crystal, symmetry, system, functional, remark, result, expt.
Ta5Mo(10-10) surface, P-3m1, 15.9 Å thick layer, r²SCAN+SOC, doubtful: it includes the strain energy of another functional's geometry, surface energy σ 3.11 J/m^2, -
ordered Zr2CTe0.5Se0.5, P-6m2, "titanium replacing zirconium (Ti_Zr) (site 1 of 2), 1/16 substitution", r²SCAN+SOC, doubtful: it includes the strain energy of another functional's geometry, substitution energy 0.67 eV, -
AuSn4Sb(110) surface, C2/c, 11.4 Å thick layer, MS-PBEl, -, workfunction 3.95 eV, -
BaAg2Zn2, I4/mmm, -, WC, -, volume 22.4 Å^3/atom, -
Y2Pd6B, Fm-3m, "Co substituting for Pd, 1 in 24", HSE06 hybrid DFT, -, density of states N(E) averaged over approximately E_F ± 0.4 eV 0.357 states/eV per atom, -
hexagonal lanthanum bromide, -, "neutral vacancy on the lanthanum sublattice (V_La), 24-atom simulation cell", HSE12s, -, theoretical largest gap near E_F 3.986 eV; theoretical energy separation between the highest filled and lowest empty states 0.084 eV; total magnetization of the cell 3 μ_B; highest spin magnetic moment among all atomic sites 0.404 μ_B, undoped LaBr3 (P63/m): band gap 5.9 eV
ordered CsNa0.5Li1.5As, Pm, "potassium replacing sodium (K_Na), 1/4 substitution", mBEEF, -, theoretical largest gap near E_F 1.232 eV; theoretical energy separation between the highest filled and lowest empty states 1.232 eV, -
Sc6HfZrO12, Pm, -, MACE-MPA-0 (machine-learned potential), -, compression modulus 173 GPa, -
GaAl3N3P, Amm2, "neutral vacancy on the phosphorus sublattice (V_P), 64-atom simulation cell", r2SCAN meta-GGA, -, total magnetization of the cell 1 μ_B; highest spin magnetic moment among all atomic sites 0.042 μ_B, -
Ga2BAs2Sb(100) surface, Imm2, 5.8 Å thick layer, DFT-LDA, doubtful: it includes the strain energy of another functional's geometry, surface energy σ 0.92 J/m^2, -
Fe4Co7Pt3, P4mm, "silver replacing iron (Ag_Fe) (site 1 of 4), dopant: Ag, 12.5%", DFT (PBEsol), -, density of states N(E) averaged over approximately E_F ± 0.4 eV 0.958 states/eV per atom; spin polarization near the Fermi level -54.23 %; total magnetization of the cell 45.79 μ_B; highest spin magnetic moment among all atomic sites 2.830 μ_B, -
ε-tantalum nitride, P-62m, "lutetium replacing tantalum (Lu_Ta) (6-fold site), 1/18 substitution", r2SCAN meta-GGA, -, lattice constant a 5.219 Å; unit-cell parameter c 2.922 Å; average distance from the impurity site to the 6 nearest atoms 2.246 Å; volume change per atom 1.126 %, -
Ag5Al, Pmmn, "Zn substituting for Al, 1 in 4", r2SCAN meta-GGA, "doubtful: the k-mesh, or the interpolation on it, may be too coarse", lattice constant a 4.114 Å; lattice constant b 8.550 Å; unit-cell parameter c 5.748 Å, -
Ag2InBSe4, I-4, "Ga substituting for In, 1 in 4", HSE06 hybrid DFT, -, theoretical largest gap near E_F 1.606 eV; theoretical energy separation between the highest filled and lowest empty states 1.606 eV, -
Fr2SnI4, -, "(100)-oriented film, ≈12-Å-thick layer, indices in the ordered crystal's lattice basis", HISS, -, electron affinity (EA) 3.07 eV, -
ordered Hf0.6Zr0.4SSe, Cm, "nanosheet, 1L", r²SCAN+D3(BJ), -, enthalpy of formation -1.64 eV per atom, -
CdZn2O3, I-4m2, "(100) surface, 9.9 Å film", WC, -, ionization potential (IP) 5.33 eV, -
Sr10Bi4O3, I4/mmm, "neutral bismuth-on-strontium antisite (Bi_Sr) (site 2 of 4), 34-atom simulation cell", r²SCAN+D3(BJ)+SOC, doubtful, density of states N(E) averaged over approximately E_F ± 0.4 eV 0.247 states/eV per atom, -
Ru7Co, P-6m2, -, MACE-MPA-0 (machine-learned potential), -, lowest zone-center optical phonon frequency (negative if imaginary) 66.58 cm⁻¹, -
Sc4AlN3, P63/mmc, "Si substituting for Al, 16.7% Si", DFT (PBEsol), -, density of states N(E) averaged over approximately E_F ± 0.4 eV 0.264 states/eV per atom, -
MnCu3Al6, P3m1, -, MACE-MPA-0 (machine-learned potential), -, modulus of rigidity (Hill average) 58.40 GPa; aggregate Young's modulus Y (VRH) 147.6 GPa; elastic constant C11 175.0 GPa; elastic constant C12 74.05 GPa; elastic constant C13 53.30 GPa; elastic constant C33 226.7 GPa, -
Sc3AsSeS, Imm2, -, HSE03, -, volume 19.4 Å^3/atom, -
SrLaIn, -, "(10-10) film, about 10 Å thick", r2SCAN meta-GGA, -, workfunction 3.17 eV, -
YMn2Ga4, I4/mmm, -, DFT (PBEsol), -, lowest zone-center optical phonon frequency (negative if imaginary) 98.39 cm⁻¹, -